MS-B86bl run on Pt2AuGa2 in P4/mbm, (100) surface, 7.4 Å film (remark: doubtful: it includes the strain energy of another functional's geometry) finished: surface energy = 1.3 J/m²
r²SCAN run on Hf3Ni7 in P-1 finished: density of states within about 0.4 eV of the Fermi level = 0.640 states/eV per atom
HSE06+D3(BJ) run on Ta2Mo2SSe6I in Pm, near pair (remark: doubtful: the average over energy may be far from the value at the Fermi level itself, and can even change the other way) finished: density of states within about 0.4 eV of the Fermi level = 0.278 states/eV per atom
GGA-PBEsol run on BaSbAs2 in C2/m, Pb substituting for Sb, 1 in 8 finished: substitution energy = 0.2 eV
HSE run on BaPdZn2 in R3m, (11-20) surface plane, d_slab = 8.8 Å finished: work function = 2.8 eV
mTASK run on Hf2MoPd in Fm-3m, (110) surface plane, d_slab = 11.5 Å finished: work function = 3.7 eV
optB88-vdW run on Nb5SiAs2 in I4/mcm, (100) surface plane, d_slab = 10.0 Å finished: work function = 4.4 eV
AM05 run on Hf2Cu2Ga in P4/mbm, (101) surface plane, d_slab = 13.2 Å finished: density of states within about 0.2 eV of the Fermi level = 0.689 states/eV per atom
LDA+U run on SrPuO4 in R-3m, neutral Pu-on-Sr antisite, 24-atom cell (remark: doubtful) finished: density of states within about 0.4 eV of the Fermi level = 0.398 states/eV per atom, spin polarisation near the Fermi level = 63.46 %
MACE-MPA-0 (machine-learned potential) run on W4IrRh3Ni16 in P-43m finished: energy of formation = -0.1 eV per atom
r²SCAN run on Ti3Pd5 in P4/mmm, vanadium atom occupying a Pd lattice site (next to 5 Pd and 5 Ti), substituted fraction x = 1/20 finished: substitution energy = 1.2 eV
SevenNet-l3i5 (machine-learned potential) run on Rh3Pt in P63/mmc, Vac_Pt (q = 0) center, Pt-rich case, periodic cell with 24 atoms finished: defect formation energy = 1.1 eV
PBE0 run on CuAgSnS2Se in P21 (remark: doubtful: it includes the strain energy of another functional's geometry) finished: energy of mixing from Ag2SnS2Se and Cu2SnS2Se in the Cmc21 structure = 1.587 meV/atom
r²SCAN run on CoPdHf3Si4 in Cm finished: calculated band gap = 0.0 eV
GGA-PBEsol run on FeCo3B4 in Cm finished: net moment = 0.1 μB per atom
GGA-PBEsol run on L12 ZrPt3 in Pm-3m finished: volume = 16 Å³ per atom [measured: volume 15.88 Å³/atom (diffraction)]